Simulation summary

antifluorite dilithium selenide | DFT-PBE | V/N 18.1 Å³ per atom; vs observed: volume = 18.05 Å³/atom (diffraction)
In2BP3O12 (P63/m) | vdW-DF2 | V/N 13.3 Å³ per atom; vs observed: volume = 12.42 Å³/atom (293 K, diffraction)